DFT results

When RbMnF₄ (space group R-3, rhombohedral) is calculated with DFT-PBE, the volume per atom is 18 Å3/atom. In the lab, RbMnF4 (P21/c) shows a volume of 15.33 Å³/atom (293 K, diffraction).
When As2O2Cl6 (space group C2/m) is calculated with r²SCAN+rVV10, the volume per atom is 25 Å3/atom.
When Ce₂N (space group R-3m, rhombohedral) is calculated with DFT-r2SCAN, the volume per atom is 24 Å3/atom.
We ran r²SCAN+rVV10 on Tl2HgSiSe4 (space group I-42m) and found that its volume per atom is 27 Å3/atom.